DFT results

| formula | symmetry | system | method | remark | volume [Å³/atom] | experiment |
|---|---|---|---|---|---|---|
| ZrBr4 | P2/c | (001) biaxial strain, ε = +1.5% | r2SCAN+D3(BJ) | - | 33.3 | - |
| rock-salt AlP | Fm-3m | - | DFT (LDA) | - | 15.8 | - |
| Al2NP | P3m1 | - | PET-OMAD-S+D3(BJ) (machine-learned potential) | - | 14.6 | - |
| Mo2S3Se | P3m1 | [11-20] axis strained uniaxially by -0.5% | GFN1-xTB (tight binding) | doubtful: it relaxed to a cell whose proportions differ from the given one's by over 8% | 18.4 | - |
| TaS2 | Pa-3 | - | DFT-r2SCAN | - | 18.6 | TaS2 (Fmm2): volume = 35.06 Å³/atom (diffraction) |
| Cs2AgScCl6 | P-3m1 | - | DFT-PBEsol | - | 28.6 | - |
| TaVP2 | Pmm2 | - | PET-MAD-S 1.6 (machine-learned potential) | - | 14.5 | - |
| CuNbO3 | R-3c | - | DFT-PBE | - | 11.3 | CuNbO3 (C2/m): volume = 13.54 Å³/atom (diffraction) |
| beta-Zn2P2O7 | C2/m | at 3 GPa | SevenNet-0 (machine-learned potential) | - | 10.9 | Zn2P2O7 (C2/c) at ambient pressure: volume = 11.02 Å³/atom (350 K, diffraction) |
| KTaO3 | R3m | - | MACE-MPA-0 (machine-learned potential) | - | 13.1 | KTaO3 (Pm-3m): volume = 12.69 Å³/atom (298 K, diffraction) |
| NaLiCu2Se2 | P4mm | -1.5% uniaxial strain along [001] | PW91 | - | 18.1 | - |
| NaSb | F-43m | - | DFT-PBEsol | - | 40.5 | NaSb (P21/c): volume = 29.80 Å³/atom (diffraction) |
| Co9S8 | Fm-3m | (001) biaxial strain, ε = +1% | PET-OMAD-S (machine-learned potential) | - | 13.3 | unstrained Co9S8 (Fm-3m): volume = 14.39 Å³/atom (diffraction) |
| PdNiGe2 | Pmn2_1 | [100] axis strained uniaxially by +1% | PET-MAD-S 1.6 (machine-learned potential) | - | 14.8 | - |
| Cu3In2AlO6 | C2/m | under 3 GPa pressure | SevenNet-0 (machine-learned potential) | - | 12.6 | - |
| HfWC2 | R-3m | [1-100] axis strained uniaxially by -1% | DFT-PBE | - | 11.3 | - |
| rock-salt GeS | Fm-3m | - | DFT-PBEsol | - | 19.0 | GeS (Pnma): volume = 20.48 Å³/atom (diffraction) |
| AgNiAl3 | R3m | - | DFT-PBE | - | 15.4 | - |
| kappa-Fe3AlC | - | - | SevenNet-l3i5 (machine-learned potential) | - | 10.6 | - |
| Au2Nb3S6Te | P-62m | - | PET-OMAD-S (machine-learned potential) | - | 18.6 | - |
| BiSb3SeTe5 | Cm | (100) biaxial strain, ε = -3% | PBE+D3(BJ) | - | 30.2 | - |
| simple cubic Bi | Pm-3m | - | WC | - | 33.6 | Bi (R-3m): volume = 35.39 Å³/atom (diffraction) |
| L12 Ni3Fe | - | (001) biaxial strain, ε = -4.5% | DFT-r2SCAN | - | 10.4 | unstrained Ni3Fe (Pm-3m): volume = 11.14 Å³/atom (diffraction) |
| Sn7C | P-43m | - | GFN1-xTB (tight binding) | - | 28.1 | - |
| MgSiO3 | R3c | - | rigid-ion Morse (force field) | - | 8.9 | MgSiO3 (Pbca): volume = 10.39 Å³/atom (diffraction) |
| InAu7O4 | C2/m | - | DFT-r2SCAN | - | 18.6 | - |
| Sc4InB2N7 | Cm | - | SevenNet-0 (machine-learned potential) | - | 12.1 | - |
| L10 PtPd | P4/mmm | -1.5% biaxial strain in the (001) plane | MACE-MPA-0 (machine-learned potential) | - | 15.3 | - |
| CuPbF6 | P-1 | - | MACE-MPA-0+D3(BJ) (machine-learned potential) | - | 14.3 | - |
| laffittite (AgHgAsS3) | - | - | PET-MAD-S 1.6 (machine-learned potential) | - | 22.8 | volume = 21.86 Å³/atom (diffraction) |
| Fe6PtNi | P4/mmm | -2% biaxial strain in the (001) plane | DFT-PBEsol | - | 11.8 | - |
| L10 FeNi | P4/mmm | (001) biaxial strain, ε = +2% | EAM (force field) | - | 10.4 | unstrained FeNi (P4/mmm): volume = 11.49 Å³/atom (diffraction) |